DFT results

orthorhombic AlGa2N3 (Fmm2), 2D form, layer count 3 by PBEsol0 → calculated band gap Eg 4.0 eV [experimental value: AlGa2N3 (alloy, P63mc): band gap 4.09 eV (film, photoluminescence peak)]